* CuRuTi₂ (P4/mmm): SevenNet-0 (machine-learned potential) K0 176 GPa
* CuMoTiHf (F4̄3m): PBEsol K0 163 GPa
* Sn₃TiC₄ (P3m1): PBEsol K0 143 GPa
* Ga₂Cd₂S₅ (P3̄m1): PET-OMAD-S+D3(BJ) (machine-learned potential) K0 53 GPa
* Nb₃N₂ (R3̄c): MACE-MPA-0 (machine-learned potential) K0 279 GPa
* CuTaTi (P4/nmm): PET-OMat-S (machine-learned potential) K0 140 GPa
* Mg2Sc6O (Fm-3m): PBEsol K0 66 GPa
* Cu₃Pt₂Y (Imm2): PBEsol K0 154 GPa
* PtTiSc₂N (P4/mmm): PBEsol K0 161 GPa
* In3NPAs (Imm2): PBEsol K0 77 GPa
* Au₂Pt₃ (P3̄m1): EAM (force field) K0 205 GPa
* Al2PBi (I-42d): PBEsol K0 62 GPa
* Mo₂WTaAs₄ (Pmm2): PBEsol K0 201 GPa
* Ag₂LaCd (R3̄m): HSE06 K0 56 GPa
* Fr2CuCl5 (P4/mmm): PBEsol K0 12 GPa
* alpha-quartz SiO₂ (P3₂21), under 1.5 GPa pressure: PBEsol K0 40 GPa [experimental value: SiO2 (α-quartz, P3121) at ambient pressure: bulk modulus 38 GPa]
* Sn₄AuAgNi₄Pd₂ (Immm): PBEsol K0 128 GPa
* AlIn₄Sb₂P₃ (Cm): PET-OMAD-S (machine-learned potential) K0 56 GPa
* BaSr₄S₅ (I4/mmm): PET-OMAD-S (machine-learned potential) K0 49 GPa
* GaAgPtPd (I4/mmm): PBEsol K0 174 GPa
* dhcp Pd: r2SCAN K0 186 GPa [experimental value: Pd (Fm-3m): bulk modulus 181 GPa]
* HgNbI₄ (C2/m): LDA (remark: doubtful: it relaxed to a cell whose proportions differ from the given one's by over 8%) K0 25 GPa
* PtSi (C2/m): PBEsol K0 181 GPa
* AgCoTe₄ (P2/m): PBEsol K0 46 GPa
* NiVCaAs₂ (I4̄m2): PBEsol K0 74 GPa
* Ga₂Pt₃Mn (P3̄m1): PBEsol (remark: not the ground state) K0 189 GPa
* Mn₆CrVNb₄ (I4/mmm): PBEsol K0 248 GPa
* CdRb₂Cl₂Br₂ (I4/mmm): PBE0 K0 18 GPa
* GaAl₄As₂Bi₃ (I4̄m2): PBEsol K0 51 GPa
* AlYLi₂Se₂S₂ (C2): MACE-MPA-0 (machine-learned potential) K0 33 GPa
* HgPt₂Fe (P4/mmm): PET-OMat-S (machine-learned potential) K0 146 GPa
* ZnMgAu₂ (P4/mmm): HSE06 K0 103 GPa